{"compound": "stannite Cu2HgSiTe4", "space_group": "No. 121", "method": "GGA-PBE", "remark": "doubtful: it includes the strain energy of another functional's geometry", "formation energy per atom [eV/atom]": -0.12}
{"compound": "CoNi3Si8", "space_group": "No. 47", "system": "-0.75% biaxial strain in the (001) plane", "method": "PET-OMat-S (machine-learned potential)", "total energy per atom referenced to zero strain [meV per atom]": 0.999, "average in-plane normal stress (+ tensile, − compressive) [GPa]": -1.638}
{"compound": "CoCuAl5", "space_group": "No. 8", "system": "-1% biaxial strain in the (010) plane", "method": "PET-OMat-S (machine-learned potential)", "total energy per atom referenced to zero strain [meV per atom]": 1.322, "average in-plane normal stress (+ tensile, − compressive) [GPa]": -1.465}
{"compound": "MnFe2", "space_group": "C2/m", "system": "-0.75% biaxial strain in the (001) plane", "method": "PET-OMat-S (machine-learned potential)", "volume per atom [A^3/atom]": 11.1}
{"compound": "wurtzite aluminum antimonide", "method": "GW (G0W0@LDA)", "calculated smallest valence-to-conduction band gap at the same k-point [eV]": 1.286, "lab value": "AlSb (cubic): smallest direct gap 2.3 eV (4.2 K, at the Γ point)"}
{"compound": "CaMn2Sb2", "space_group": "No. 164", "system": "at 4 GPa", "method": "r2SCAN meta-GGA", "net magnetic moment μ [μ_B/atom]": 0.00}
{"compound": "ZnSnN2 (zinc tin nitride)", "space_group": "No. 160", "method": "GGA-PBEsol", "volume per atom [A^3/atom]": 13.5}
{"compound": "Ru2FeTa", "space_group": "No. 225", "method": "r2SCAN meta-GGA", "DOS near EF (about ±0.2 eV) [states/eV per atom]": 0.284, "average Fermi velocity [10⁵ m/s]": 4.962, "electron spin polarization in an energy window around EF [%]": -24.60, "largest local magnetic moment (spin contribution) [Bohr magnetons]": 3.474}
{"compound": "CdMn2O4 (cadmium manganite)", "space_group": "No. 70", "method": "PBE+U", "net magnetic moment μ [μ_B/atom]": 0.00}
{"compound": "Hf3SiO8", "space_group": "Pmm2", "method": "GGA-PBEsol", "calculated energy gap [eV]": 2.70}
{"compound": "LiMgAs", "space_group": "No. 216", "system": "+1.5% uniaxial strain along [001]", "method": "GGA-PBE", "volume per atom [A^3/atom]": 20.1}
{"compound": "Pb9TiO11", "space_group": "No. 75", "system": "-2.25% biaxial strain in the (001) plane", "method": "DFT-LDA", "calculated smallest valence-to-conduction band gap at the same k-point [eV]": 1.981}
{"compound": "HfZr2N3", "space_group": "No. 10", "system": "-1.5% biaxial strain in the (001) plane", "method": "GGA-PBE", "volume per atom [A^3/atom]": 11.8}
{"compound": "Sr3Ti2SnO9", "space_group": "No. 123", "system": "-0.8% uniaxial strain along [001]", "method": "GGA-PBEsol", "unit cell dimension a [Å]": 3.966, "unit cell dimension c [Å]": 11.74, "volumetric mass density [g/cc]": 5.584, "average nearest-neighbor distance [Å]": 2.111, "shortest O–neighbor distance in the first coordination shell [Å]": 1.906, "distance from O to its farthest first-shell neighbor [Å]": 2.048}
{"compound": "KCoF3 (potassium cobalt fluoride)", "space_group": "No. 123", "system": "-1% uniaxial strain along [100]", "method": "GGA-PBEsol", "unit cell dimension c [Å]": 4.069, "volumetric mass density [g/cc]": 3.969, "average nearest-neighbor distance [Å]": 2.167, "shortest K–neighbor distance in the first coordination shell [Å]": 2.823, "distance from K to its farthest first-shell neighbor [Å]": 2.861, "avg. transverse strain εT [%]": 0.336, "lab value": "unstrained KCoF3 (perovskite, Pm-3m): density 3.82 g/cm³"}
{"compound": "YNbO4", "space_group": "Cmmm", "system": "at 3 GPa", "method": "DFT-LDA", "calculated smallest valence-to-conduction band gap at the same k-point [eV]": 2.426, "lab value": "YNbO4 (C2/c) at ambient pressure: optical gap 4.4 eV (luminescence excitation spectrum)"}
{"compound": "MnCrF4", "space_group": "No. 65", "method": "PET-OMat-S (machine-learned potential)", "lowest Γ-point phonon frequency excluding acoustic modes (imaginary reported as negative) [cm^-1]": -254.6}
{"compound": "MoReS4", "space_group": "No. 187", "system": "at 1.5 GPa", "method": "GGA-PBEsol", "DOS near EF (about ±0.2 eV) [states/eV per atom]": 0.519}
{"compound": "PbBi2SnO6", "space_group": "No. 146", "method": "RPBE", "calculated energy gap [eV]": 2.17}
{"compound": "ordered Ba0.5Sr0.5GeO3", "space_group": "No. 123", "method": "MACE-MPA-0 (machine-learned potential)", "lowest Γ-point phonon frequency excluding acoustic modes (imaginary reported as negative) [cm^-1]": 117.5}
{"compound": "GaAlO3", "space_group": "R3m", "system": "+1.6% biaxial strain in the (11-20) plane", "method": "GGA-PBEsol", "unit cell dimension a [Å]": 3.104, "unit cell dimension c [Å]": 17.82, "volumetric mass density [g/cc]": 4.920, "average nearest-neighbor distance [Å]": 1.900, "shortest O–neighbor distance in the first coordination shell [Å]": 1.777, "distance from O to its farthest first-shell neighbor [Å]": 2.081}
{"compound": "MnCoNi6", "space_group": "No. 123", "system": "+2% uniaxial strain along [001]", "method": "MEAM (force field)", "volume per atom [A^3/atom]": 11.2}
{"compound": "hexagonal lanthanum bromide", "method": "GGA-PBE", "calculated energy gap [eV]": 2.85, "lab value": "band gap 5.9 eV"}
{"compound": "PdZn", "space_group": "No. 166", "method": "vdW-DF-cx", "DOS near EF (about ±0.2 eV) [states/eV per atom]": 0.374}
{"compound": "PbSrTi2O6", "space_group": "No. 225", "system": "+1% uniaxial strain along [001]", "method": "r2SCAN meta-GGA", "volumetric mass density [g/cc]": 6.638, "average nearest-neighbor distance [Å]": 2.126, "shortest Sr–neighbor distance in the first coordination shell [Å]": 2.770, "distance from Sr to its farthest first-shell neighbor [Å]": 2.787, "avg. transverse strain εT [%]": -0.259}
{"compound": "PtPdAu2", "space_group": "P2/m", "system": "-1.5% uniaxial strain along [100]", "method": "EAM (force field)", "volume per atom [A^3/atom]": 15.8}
{"compound": "TaMo3SeTe7", "space_group": "No. 156", "method": "DFT-LDA", "remark": "doubtful: it includes the strain energy of another functional's geometry", "formation energy per atom [eV/atom]": -0.29}
{"compound": "3C-silicon carbide", "space_group": "No. 216", "method": "SevenNet-0 (machine-learned potential)", "energy per atom referenced to the R3m structure [meV per atom]": -665.5}
{"compound": "RuScAl2O6", "space_group": "No. 146", "method": "revPBE", "DOS near EF (about ±0.2 eV) [states/eV per atom]": 0.551, "electron spin polarization in an energy window around EF [%]": -99.81, "largest local magnetic moment (spin contribution) [Bohr magnetons]": 0.813}
{"compound": "MoReSn2Te8", "space_group": "No. 156", "method": "rev-vdW-DF2", "formation energy per atom [eV/atom]": 0.03}
{"compound": "ordered Hf0.5Zr0.5Se2", "space_group": "No. 119", "method": "HSE06 hybrid DFT", "remark": "doubtful: the step to a band edge, which was taken from another method's bands, may not hold here", "calculated energy gap [eV]": 0.48}
{"compound": "Cs2HgTe2", "space_group": "No. 55", "method": "PET-MAD-S 1.6+D3(BJ) (machine-learned potential)", "incompressibility [GPa]": 12}